Calculations on Fe2 Ge3 in No. 116 with BEEF-vdW yield an enthalpy of formation of -0.02 eV per atom.
With B3LYP, we obtain for Al2 O4 Sr1 in No. 4 an average volume per atom of 14.1 Å³ per atom. In the lab, it shows a volume of 13.71 Å³/atom (diffraction).
With DFT (PBE), we obtain for luberoite (Pt₅Se₄) a cell length a of 6.672 angstrom, a unit cell dimension b of 4.686 angstrom, a lattice parameter c of 11.275 angstrom and a beta of 101.55 °. In the lab, it shows a = 6.577, b = 4.61, c = 11.122 Å (X-ray diffraction, on the paper's own axes).
Calculations on Eu1 K2 Se5 Si1 in No. 14 with B3LYP yield a cell length a of 12.039 angstrom, a unit cell dimension b of 10.256 angstrom, a lattice parameter c of 9.240 angstrom and a beta of 91.34 °.
With HSE06, corrected for spin-orbit coupling, we obtain for RbSn2Br5 in I4/mcm an enthalpy of formation of -1.10 eV per atom.
With PBE+D3, we obtain for cubic RbBH₄ in No. 216 a bulk modulus B of 14 GPa. Measurements on RbBH4 (Fm-3m) find a bulk modulus of 14.5 GPa.
With MS2, we obtain for Y2Fe14B in P42/mnm an enthalpy of formation of -0.03 eV per atom.
Calculations on Ce1 N1 in No. 225 with SCAN yield an enthalpy of formation of -1.71 eV per atom. In the lab, Ce1 N1 (Fm-3m) shows a formation enthalpy of -326 kJ/mol (rock salt).
With RPBE, we obtain for orthorhombic PtSi in No. 62 an enthalpy of formation of -0.64 eV per atom. In experiments on it, the formation enthalpy is -120 kJ/mol (298.15 K).
Calculations on orthoferrite SmFeO₃ with DFT (PBE) yield a cell length a of 5.697 angstrom, a unit cell dimension b of 7.727 angstrom and a lattice parameter c of 5.388 angstrom. Experimentally, SmFeO3 (Pnma) has a = 5.595, b = 7.707, c = 5.399 Å (powder XRD, on the paper's own axes).
With BEEF-vdW, we obtain for Os2 Sc1 in No. 194 a m_spin(Os) of 0.00 μ_B.
With LAK, we obtain for skutterudite CeOs₄P₁₂ an elastic stiffness constant C33 of 348 GPa, an elastic stiffness constant C44 of 131 GPa and an elastic stiffness constant C66 of 131 GPa.